- ScZn2Se3F [P-6m2, #187]: PET-OMat-S (machine-learned potential) V/N 18.1 Å3/atom
- BiGa2N3 [P3m1, #156]: GGA-PBE min. optical phonon freq. at Γ (imag. as negative) 30.86 1/cm
- BiMnO3 [Pnma, #62]: PBE+U cell parameter a 5.741 Å, lattice parameter b 7.748 Å, lattice constant c 5.624 Å
- BaCoF4 [Cmc2_1, #36], +1% biaxial strain parallel to (001): GGA-PBEsol V/N 14.7 Å3/atom [measured: unstrained BaCoF4 (Cmc21): volume = 15.11 Å³/atom (296 K, diffraction)]
- NbWTe4 [P-6m2, #187]: vdW-DF ΔE_f -0.19 eV atom⁻¹
- GeSc2Te4 [R-3m, #166]: r2SCAN+rVV10 (remark: doubtful: it includes the strain energy of another functional's geometry) ΔE_f -0.36 eV atom⁻¹
- high quartz (SiO2): r²SCAN theoretical E_g^dir 6.336 eV [measured: SiO2 (P42/mnm): optical gap = 8.75 eV (single crystal, 290 K, optical absorption threshold)]
- TiMoCN [R3m, #160]: PET-OMat-S (machine-learned potential) B_0 272 GPa
- TiPdZn2 [Fm-3m]: GGA-PBE V/N 14.7 Å3/atom
- MoVS4 [P-6m2, #187], +1% biaxial strain parallel to (0001): GGA-PBEsol total magnetic moment per atom 0.10 μ_B/atom
- Sc2InGaSe6 [R3, #146]: HSEsol theoretical bandgap 1.08 eV
- In4TeSeS2, two-dimensional structure, uniaxially strained in-plane by +2%, normal to a shortest lattice vector: r²SCAN conduction-band effective mass 0.22 m_0